Simulation summary

r²SCAN run on lithium hexafluoromanganate(IV) [I4₁22, tetragonal] finished: V/N = 26.1 Å^3/atom [expt.: Li2MnF6 (P-3m1): volume 10.44 Å³/atom (diffraction)]
GGA-PBE run on ZrTa2Si [I41/amd] finished: V/N = 18.4 Å^3/atom
GGA-PBE run on LuHfNbO₆ [C2/c, monoclinic] finished: V/N = 12.5 Å^3/atom
r2SCAN+rVV10 run on RbCrSb [P4/nmm, tetragonal] finished: V/N = 31.6 Å^3/atom
r²SCAN run on FrScS₂ [C2/c, monoclinic] finished: V/N = 37.1 Å^3/atom
r²SCAN run on MgCuGa [F4̄3m, cubic] finished: V/N = 17.3 Å^3/atom
r²SCAN run on SrCaTb₃Si₃ [P3̄1m, trigonal] finished: V/N = 26.7 Å^3/atom
rev-vdW-DF2 run on Te2Br6 [C2/m] finished: V/N = 35.7 Å^3/atom
HSE run on ilmenite-type lithium metaniobate finished: V/N = 11.2 Å^3/atom [expt.: volume 11.26 Å³/atom (diffraction)]
r2SCAN+U run on Cs₃MnO₄ [I4̄2m, tetragonal] finished: V/N = 23.9 Å^3/atom
HSEsol run on Cs₂KSbBr₆ [Fm3̄m, cubic] finished: V/N = 40.0 Å^3/atom
r2SCAN+U run on Na₂MgMn₂O₆ [R3̄, rhombohedral] finished: V/N = 10.9 Å^3/atom
r²SCAN run on Lu₆FeBi₂ [P6̄2m, hexagonal] finished: V/N = 26.0 Å^3/atom
r2SCAN+U run on RbCo₂F₆ [P2₁/m, monoclinic] finished: V/N = 14.2 Å^3/atom
HSE run on TmWO₄Cl [P1̄, triclinic] finished: V/N = 17.0 Å^3/atom
r²SCAN run on SrCoRhSi₂ [P4/nmm, tetragonal] finished: V/N = 17.4 Å^3/atom
r2SCAN+rVV10 run on Rb₂ReI₆ [Fm3̄m, cubic] finished: V/N = 39.7 Å^3/atom
GGA-PBE run on UIr₂Si₂ [P4/nmm, tetragonal] finished: V/N = 16.7 Å^3/atom [expt.: volume 16.25 Å³/atom (diffraction)]
r²SCAN run on LiGaGe₂N₄ [P2₁, monoclinic] finished: V/N = 11.0 Å^3/atom
GGA-PBEsol run on actinium(III) iodide [P6₃/m, hexagonal] finished: V/N = 40.5 Å^3/atom
r2SCAN+rVV10 run on Ga₃IrSe₃ [Pmn2₁, orthorhombic] finished: V/N = 20.4 Å^3/atom
r²SCAN run on PtTaS₂ [P6₃/mmc, hexagonal] finished: V/N = 17.4 Å^3/atom
r2SCAN+U run on NaNiF5 [C2/c] finished: V/N = 12.5 Å^3/atom
r²SCAN run on rhombohedral K₂Sn₂O₃ [R3̄m, rhombohedral] finished: V/N = 21.3 Å^3/atom [expt.: volume 21.28 Å³/atom (diffraction)]
GGA-PBE run on CeIr₂ [Fd3̄m, cubic] finished: V/N = 18.5 Å^3/atom
r2SCAN+U run on Cr₂UO₆ [P3̄1m, trigonal] finished: V/N = 11.1 Å^3/atom [expt.: volume 11.07 Å³/atom (diffraction)]
GGA-PBE run on RbCaBi [P4/nmm, tetragonal] finished: V/N = 43.8 Å^3/atom
r²SCAN run on U₂ON₂ [P3m1, trigonal] finished: V/N = 14.2 Å^3/atom
r2SCAN+rVV10 run on Rb2PuCl5 [Pnma] finished: V/N = 29.0 Å^3/atom [expt.: volume 29.81 Å³/atom (diffraction)]
r2SCAN+U+rVV10 run on LiMnVI₆ [P312, trigonal] finished: V/N = 33.0 Å^3/atom
r²SCAN run on La4OsI5 [C2/m] finished: V/N = 40.0 Å^3/atom
r²SCAN run on BeF2 [P61] finished: V/N = 13.0 Å^3/atom [expt.: BeF2 (P6222): volume 12.43 Å³/atom (diffraction)]